{"compound": "Sc₃HfZr₂Ni₆", "space_group": "C2/m", "system": "-1% (001) biaxial strain", "method": "PET-MAD-S 1.6 (machine-learned potential)", "remark": "without LO-TO splitting", "highest zone-center phonon frequency [cm⁻¹]": 242}
{"compound": "YVO₄", "space_group": "Cmcm", "method": "DFT (PBEsol)", "shear modulus (Hill average) [GPa]": 34.34, "Young's modulus (Hill average) [GPa]": 88.52, "energy relative to the I41/amd structure [meV/atom]": 94.08, "Poisson's ratio (Hill average)": 0.289, "longitudinal speed of sound in a polycrystal [km/s]": 5.504, "experimental value": "YVO4 (I41/amd): Young's modulus 133 GPa, Poisson's ratio 0.33 (single crystal, Nd-doped)"}
{"compound": "KTlI₂", "space_group": "R3m", "method": "hybrid DFT (HSE06)", "theoretical smallest direct gap [eV]": 3.632}
{"compound": "HgGaAlS3Se", "space_group": "P1", "system": "-3% biaxial strain in the (010) plane", "method": "DFT-LDA", "energy relative to the unstrained cell [meV/atom]": 11.14, "mean in-plane stress, positive in tension [GPa]": -2.692}
{"compound": "SrMgCu2Zn2", "space_group": "P-3m1", "method": "DFT (r2SCAN)", "density [g/cm³]": 5.282, "mean distance to the nearest neighbour [Å]": 2.694, "lattice constant a [Å]": 4.326, "lattice constant c [Å]": 7.172, "mean distance from the Cu site to its 7 nearest neighbours [Å]": 2.631}
{"compound": "MgGeN₂", "space_group": "R3̄m", "system": "uniaxial strain ∥ [112̄0]: -1%", "method": "HSE06@PBE", "theoretical band gap [eV]": 3.59, "experimental value": "MgGeN2 (Pna21): band gap 4.28 eV (film, optical transmittance)"}
{"compound": "Zr₆NiIn₂", "space_group": "P6̄2m", "method": "DFT (PBEsol)", "volume [Å³ per atom]": 20.9}
{"compound": "In₂O₃", "space_group": "P6₃/mmc", "system": "at 6 GPa", "method": "mBEEF", "theoretical smallest direct gap [eV]": 1.937, "experimental value": "In2O3 (cubic, Ia-3) at ambient pressure: band gap 2.8 eV"}